monoclinic Pd2Au3 (space group C2/m, No. 12) was studied in PET-OMat-S (machine-learned potential), where its bulk modulus equals 150 GPa.
Within MACE-MPA-0 (machine-learned potential), NaCl-type indium monotelluride is found to have a bulk modulus of 36 GPa. When it is measured, the bulk modulus is 69.7 GPa (6-coordinate).
Within GGA-PBEsol, SnGe2Si5 (space group Amm2) is found to have a bulk modulus of 77 GPa.
cubic CoCuAl (space group F-43m, No. 216) was studied in GGA-PBEsol, where its bulk modulus equals 140 GPa.
cubic Ti4C3N (space group Pm-3m, No. 221) was studied in GFN1-xTB (tight binding), where its bulk modulus equals 266 GPa.
Within PET-MAD-S 1.6 (machine-learned potential), rhombohedral ordered Sc0.5In0.5N (space group R-3m, No. 166) is found to have a bulk modulus of 193 GPa.
Within Stillinger-Weber (force field), trigonal HgZnSeS (space group P3m1, No. 156) is found to have a bulk modulus of 68 GPa.
rhombohedral ordered LiCl0.6Br0.4 (space group R-3m, No. 166) was studied in LDA, where its bulk modulus equals 38 GPa.
Within PET-OMat-S (machine-learned potential), cubic Fe3NiO4 (space group Pm-3m, No. 221) is found to have a bulk modulus of 148 GPa.
Within LDA, rhombohedral ScGaAlInO6 (space group R3, No. 146) is found to have a bulk modulus of 214 GPa.
monoclinic Ga3AlPSb3 (space group Cm, No. 8) was studied in GGA-PBE, where its bulk modulus equals 50 GPa.
Within GGA-PBE, cubic SnF2 (stannous fluoride) (space group Fm-3m, No. 225) is found to have a bulk modulus of 72 GPa. Experimentally, SnF2 (monoclinic, C2/c) has a bulk modulus of 17.19 GPa (single crystal, 293 K, adiabatic, Hill average of single-crystal constants, ultrasonic pulse).
monoclinic Ti4MoN5 (space group C2/m, No. 12) was studied in PET-MAD-S 1.6 (machine-learned potential), where its bulk modulus equals 275 GPa.
orthorhombic MoGeSi (space group Cmcm, No. 63) was studied in GGA-PBE, where its bulk modulus equals 183 GPa.
orthorhombic Cd3F2Br3Cl (space group Fmm2, No. 42) was studied in SevenNet-0 (machine-learned potential), where its bulk modulus equals 25 GPa.
monoclinic Al4GeO8 (space group C2/m, No. 12) was studied in GGA-PBEsol, where its bulk modulus equals 181 GPa.
CsCl-type thorium monoarsenide was studied in GGA-PBEsol, where its bulk modulus equals 106 GPa. In the lab, ThAs (Fm-3m) shows a bulk modulus of 118 GPa (high-pressure X-ray diffraction).
Within GGA-PBEsol, orthorhombic ordered AlSb0.5As0.5 (space group Pmn21, No. 31) is found to have a bulk modulus of 62 GPa.
tetragonal ordered Si0.5Ge0.5C (space group P-4m2, No. 115) was studied in CHGNet 0.3.0 (machine-learned potential), where its bulk modulus equals 148 GPa.
Within GGA-PBE, orthorhombic SrPbZrTiO6 (space group Pmm2, No. 25) is found to have a bulk modulus of 102 GPa.
monoclinic Ga5AlP2As4 (space group Pm, No. 6) was studied in MACE-MPA-0+D3(BJ) (machine-learned potential), where its bulk modulus equals 81 GPa.
tetragonal ordered CdSe0.5S0.5 (space group P-4m2, No. 115) was studied in PBE+D4, where its bulk modulus equals 53 GPa.
monoclinic ZrSnS4 (space group P2/m, No. 10) was studied in PBE+D3(BJ), where its bulk modulus equals 34 GPa.
Within GGA-PBEsol, monoclinic In3Al2GaP3As3 (space group Cm, No. 8) is found to have a bulk modulus of 68 GPa.
TiMoN2 (space group P-6m2) was studied in GGA-PBEsol, where its bulk modulus equals 331 GPa.
trigonal PbAs2O6 (space group P-31m, No. 162) was studied in r²SCAN, where its bulk modulus equals 131 GPa.
orthorhombic VPtNi (space group Imm2, No. 44) was studied in MACE-MPA-0 (machine-learned potential), where its bulk modulus equals 247 GPa.
Within GGA-PBEsol, Na3InCo2O6 (space group C2/m) is found to have a bulk modulus of 128 GPa.
Within LDA, cubic CoRu3Si8 (space group Pm-3m, No. 221) is found to have a bulk modulus of 191 GPa.
Within MACE-MPA-0 (machine-learned potential), monoclinic Cd4Zn4Se3Te5 (space group Pm, No. 6) is found to have a bulk modulus of 42 GPa.
Within GGA-PBEsol, trigonal ordered InP0.5Sb0.5 (space group P3m1, No. 156) is found to have a bulk modulus of 51 GPa.
Within MACE-MPA-0 (machine-learned potential), In3NPAs (space group P3m1) is found to have a bulk modulus of 71 GPa.